First-principles data

1. monoclinic Co2AgCu (P2/m, monoclinic): EAM (force field) lowest q = 0 optical phonon frequency ν_opt (minus sign if imaginary) 71.24 cm⁻¹
2. tetragonal CaMnSe2 (I41/amd, tetragonal): LDA maximum local spin moment 4.588 Bohr magnetons
3. Li2VNbO6 (Amm2): PBEsol (remark: doubtful) average electron effective mass 4.77 mₑ
4. orthorhombic Pb3ZrTi2O9 (Pmm2, orthorhombic): SevenNet-l3i5 (machine-learned potential) volume per atom 14.5 Å³/atom
5. tetragonal CaZn3O4 (I-42m, tetragonal), +1% [100] uniaxial strain, lateral dimensions fixed: PBEsol harmonic mean of the directional hole effective masses 1.042 mₑ, energy difference ΔE with respect to the unstrained lattice 0.477 meV per atom, stress along the uniaxial loading direction (positive for tension) 1.515 GPa
6. HfZr3N4 (Pm-3m): r2SCAN bulk modulus B_0 271 GPa
7. rhombohedral ordered LiTa0.5Nb0.5O3 (R3, rhombohedral), [0001] axis strained uniaxially by +2%: PBE a 5.162 Å, unit-cell parameter c 14.24 Å, D_calc 5.817 g/cm³, mean nearest-neighbour distance 1.938 Å, distance from oxygen to the closest atom in its first coordination shell 1.897 Å, distance from O to its farthest first-shell neighbor 2.315 Å
8. monoclinic Sc3YB2N6 (Cm, monoclinic), ε_biax = -3% in the (100) plane, all other strains zero: r2SCAN+rVV10 theoretical minimum direct energy gap 2.563 eV
9. NbSeTe, sheet: r2SCAN workfunction 4.79 eV
10. tetragonal ordered Ge0.2Si0.8C (I-4m2, tetragonal), [110] axis strained uniaxially by +1.2%: PBEsol a 3.125 Å, unit-cell parameter c 21.91 Å, D_calc 3.804 g/cm³, mean nearest-neighbour distance 1.901 Å, distance from silicon to the closest atom in its first coordination shell 1.890 Å, distance from Si to its farthest first-shell neighbor 1.899 Å
11. rhombohedral FePSe3 (R-3, rhombohedral), biaxially strained by -1.5% in the (0001) plane: PBE+D3(BJ) (remark: doubtful) volume per atom 18.6 Å³/atom; vs measured: unstrained FePSe3 (R3): volume = 22.43 Å³/atom (diffraction)
12. cubic SrHfO3 (Pm-3m): WC (remark: doubtful: it includes the strain energy of another functional's geometry) ΔE (vs. Pnma phase) 45.85 meV per atom
13. Hf2Li (I4/mmm): LDA (remark: without LO-TO splitting) ω_max(Γ) 382 cm⁻¹
14. HfTi5N6 (P-6m2), on the lattice of HfZr5N6: PW91 density of electronic states g(E) within roughly 0.4 eV on either side of the Fermi level 0.494 states/eV per atom
15. tetragonal PbGeTi2O6 (P4/mmm, tetragonal), under 10 GPa: PBEsol a 3.823 Å, unit-cell parameter c 7.633 Å, D_calc 7.020 g/cm³, mean nearest-neighbour distance 2.056 Å, distance from lead to the closest atom in its first coordination shell 2.703 Å, distance from Pb to its farthest first-shell neighbor 2.750 Å
16. IrCu3 (R-3m): PBE volume per atom 12.9 Å³/atom
17. ZrPdSi2 (Pmn21), +2% uniaxial strain along [001]: WC density of electronic states g(E) within roughly 0.2 eV on either side of the Fermi level 0.285 states/eV per atom
18. MgCu2-type HfMo2, [110] axis strained uniaxially by -0.5%: PBEsol theoretical bandgap energy 0.00 eV; vs measured: unstrained HfMo2 (hP24 (Ni2Mn type), P63/mmc): band gap = 0 eV (a metal, no gap)
19. cubic Ag2NiSn (Fm-3m, cubic), under 6 GPa: LDA volume per atom 15.3 Å³/atom
20. hexagonal platinum silicide (P63mc, hexagonal): SCAN (remark: doubtful: it includes the strain energy of another functional's geometry) E_form -0.50 eV/atom; vs measured: PtSi (Pnma): formation enthalpy = -120 kJ/mol (298.15 K)
21. tetragonal GeBiGaSe4 (I-4m2, tetragonal), constrained to the GeBiSbSe4 lattice: PBEsol (remark: doubtful: the gap is so narrow that the bands may be crossed or inverted) theoretical bandgap energy 0.03 eV
22. trigonal TlGaAlSb3 (P3m1, trigonal): PBEsol (remark: doubtful) density of electronic states g(E) within roughly 0.2 eV on either side of the Fermi level 0.043 states/eV per atom
23. SnGeS2 (R-3m): PBE D_calc 4.746 g/cm³, mean nearest-neighbour distance 2.784 Å, a 3.976 Å, unit-cell parameter c 19.59 Å, ⟨d_NN⟩ (S site, 6-fold coordination) 2.818 Å
24. ReMoSe3S, sheet: PBEsol mean nearest-neighbour distance 2.456 Å, vertical distance between the top and bottom atoms 3.590 Å, a 3.162 Å, unit-cell edge length b 5.582 Å, ⟨d_NN⟩ (Re site, 6-fold coordination) 2.471 Å